Calculated properties

formula & symmetry & case & experiment & functional & volume [Å³ per atom] \\
\hline
Ca2Pd2Ga & Fdd2 & - & - & PBEsol & 21 \\
IrIn4 & Fmmm & - & - & r2SCAN & 25 \\
ordered AgAl0.5Ga0.5S2 & P3m1, No. 156 & 3 + 3 superlattice & - & r2SCAN & 19 \\
ZrNbVMn & Pmma, No. 51 & 2 + 2 superlattice & - & PBEsol & 16 \\
BaBiN3 & Pm-3m & - & - & PBEsol & 17 \\
ordered Mo0.5W0.5N2 & P-6m2, No. 187 & 1 + 1 superlattice & - & optB86b-vdW & 10 \\
ordered Zr0.5Ti0.5NiPd & Cmm2, No. 35 & 2 + 2 superlattice & - & r2SCAN & 15 \\
Cu3Au-type NbIr3 & - & - & volume = 14.72 Å³/atom (diffraction) & vdW-DF-cx & 15 \\
Hf2Pd2Ni2ZnGa & P-4m2, No. 115 & 2 + 2 superlattice & - & PBEsol & 15 \\
Sr2AlInBi4 & P4/mmm & 1 + 1 superlattice & - & r2SCAN & 31 \\
ordered Hf0.5Zr0.5GaSn2 & Cmmm, No. 65 & 1 + 1 superlattice & - & PET-OMAD-S (machine-learned potential) & 21 \\
CaLaCu2Ge4 & Amm2, No. 38 & - & - & HSE06 & 20 \\